{"compound": "Co2NiAs3", "space_group": "P63/mcm", "method": "PBE", "E_f [eV per atom]": -0.3}
{"compound": "CrMoN2", "space_group": "P-3m1", "method": "LDA", "remark": "doubtful: it includes the strain energy of another functional's geometry", "E_f [eV per atom]": -0.8}
{"compound": "TlI", "space_group": "F-43m", "method": "PET-MAD-S 1.6 (machine-learned potential)", "remark": "doubtful: it includes the strain energy of another functional's geometry", "E_f [eV per atom]": -0.7, "expt.": "TlI (Cmcm): formation enthalpy -0.674 eV/atom (298 K)"}
{"compound": "Mg2AsH", "space_group": "P4/mmm", "method": "PW91", "E_f [eV per atom]": -0.4}
{"compound": "W2ZnAl", "space_group": "P4/mmm", "method": "SevenNet-l3i5 (machine-learned potential)", "E_f [eV per atom]": 0.2}
{"compound": "rutile TiO2", "space_group": "P42/mnm", "method": "PBEsol", "E_f [eV per atom]": -3.1, "expt.": "formation enthalpy -945 kJ/mol (rutile, 298 K)"}
{"compound": "NbMnCoIn", "space_group": "F-43m", "method": "LDA", "remark": "doubtful: it includes the strain energy of another functional's geometry", "E_f [eV per atom]": 0.0}
{"compound": "HfZrVN3", "space_group": "P-3m1", "system": "P-3m1 order with 0% unlike pairs", "method": "MS2", "remark": "doubtful: it includes the strain energy of another functional's geometry", "E_f [eV per atom]": -1.6}
{"compound": "Zr3Fe6Sn2C", "space_group": "P-3m1", "method": "SevenNet-l3i5 (machine-learned potential)", "E_f [eV per atom]": 0.1}
{"compound": "ordered Hf0.5Ti0.5VO4", "space_group": "P2", "method": "r2SCAN", "remark": "doubtful: it includes the strain energy of another functional's geometry", "E_f [eV per atom]": -3.1}
{"compound": "WTiS2Se2", "space_group": "P-6m2", "method": "PBE+D3(BJ)", "E_f [eV per atom]": -0.9}
{"compound": "LaYCF", "space_group": "R3m", "method": "PBEsol", "E_f [eV per atom]": -1.6}
{"compound": "AuIn3Sn4", "space_group": "C2/m", "method": "r2SCAN", "remark": "doubtful: it includes the strain energy of another functional's geometry", "E_f [eV per atom]": 0.1}
{"compound": "LiInSnO4", "space_group": "Pmc21", "method": "PBE", "E_f [eV per atom]": -1.7}
{"compound": "RuCuAl2", "space_group": "P4mm", "method": "MACE-MPA-0 (machine-learned potential)", "E_f [eV per atom]": -0.5}
{"compound": "B6NSb5", "space_group": "P3m1", "method": "LDA", "E_f [eV per atom]": 0.6}
{"compound": "ordered Mg0.5Cd0.25Zn0.25Te", "space_group": "P3m1", "method": "BLYP+D3(BJ)", "E_f [eV per atom]": -0.6}
{"compound": "IrAl", "space_group": "R-3m", "method": "LDA", "E_f [eV per atom]": -0.6, "expt.": "IrAl (Pm-3m): formation enthalpy -0.9613 eV/atom (powder, direct synthesis calorimetry)"}
{"compound": "MnFeNi2", "space_group": "Pmmm", "method": "PBEsol", "remark": "not the ground state", "E_f [eV per atom]": 0.0}
{"compound": "TiNbCo6", "space_group": "P4/mmm", "method": "PW91", "remark": "doubtful: it includes the strain energy of another functional's geometry", "E_f [eV per atom]": -0.2}
{"compound": "HfZrCN", "space_group": "P2/m", "system": "P2/m order with 25% unlike pairs", "method": "TPSS", "remark": "doubtful: it includes the strain energy of another functional's geometry", "E_f [eV per atom]": -1.5}
{"compound": "tetragonal hafnium(IV) oxide", "method": "LDA", "E_f [eV per atom]": -4.0, "expt.": "HfO2 (phase not stated): formation enthalpy -1110 kJ/mol"}
{"compound": "SnCuO2", "space_group": "P4mm", "method": "SevenNet-l3i5 (machine-learned potential)", "remark": "doubtful: it includes the strain energy of another functional's geometry", "E_f [eV per atom]": -0.9}
{"compound": "Pb2TiSnO6", "space_group": "Pmm2", "method": "PBE", "remark": "doubtful: it includes the strain energy of another functional's geometry", "E_f [eV per atom]": -1.8}
{"compound": "In2GaAl3N6", "space_group": "Cm", "method": "PBE+D4", "remark": "doubtful: it includes the strain energy of another functional's geometry", "E_f [eV per atom]": -0.8}
{"compound": "Ga6P5As", "space_group": "Cm", "method": "WC", "remark": "doubtful: it includes the strain energy of another functional's geometry", "E_f [eV per atom]": -0.2}
{"compound": "Sr2HfSnO6", "space_group": "I4/m", "method": "LDA", "E_f [eV per atom]": -3.4}
{"compound": "Pb5C3", "space_group": "Pmm2", "method": "PBE", "E_f [eV per atom]": 1.3}
{"compound": "Pb3ZrPtS7", "space_group": "I4mm", "method": "r2SCAN", "remark": "doubtful: it includes the strain energy of another functional's geometry", "E_f [eV per atom]": -0.6}
{"compound": "ZrGeSi2O8", "space_group": "P3m1", "method": "r2SCAN", "E_f [eV per atom]": -2.7}
{"compound": "CdGe2SnO5", "space_group": "P3m1", "method": "r²SCAN+rVV10", "remark": "doubtful: it includes the strain energy of another functional's geometry", "E_f [eV per atom]": -1.1}
{"compound": "Ca3TiO5", "space_group": "I4/mcm", "method": "MACE-MPA-0 (machine-learned potential)", "E_f [eV per atom]": -3.1}